Crystal & Space group & expt. & Theory & Result \\
\hline
CsCo$_2$PdCl$_8$ (cesium cobalt palladium chloride) & R$\bar{3}$, #148 & - & HSE06 hybrid DFT & calculated least direct gap 1.47 eV \\
9R Li & R$\bar{3}$m, #166 & Li (Im-3m): plasma energy 6.4 eV (Drude fit to optical data) & r2SCAN meta-GGA & unscreened plasma energy of free electrons 6.75 eV; least unscreened plasma energy over polarisations 6.68 eV; lowest plasmon 7.34 eV; interband onset 0.63 eV; plasmonic quality −ε1/ε2 at 633 nm 7.8; sunlight absorbed by an opaque piece 7 % \\